In the lab, unstrained NbSiAs (P4/nmm) shows a volume of 16.04 Å³/atom (diffraction). With HSE03, we obtain for NbSiAs (P4/nmm) (-2% biaxial strain in the (110) plane) an average volume per atom of 15 Å³/atom.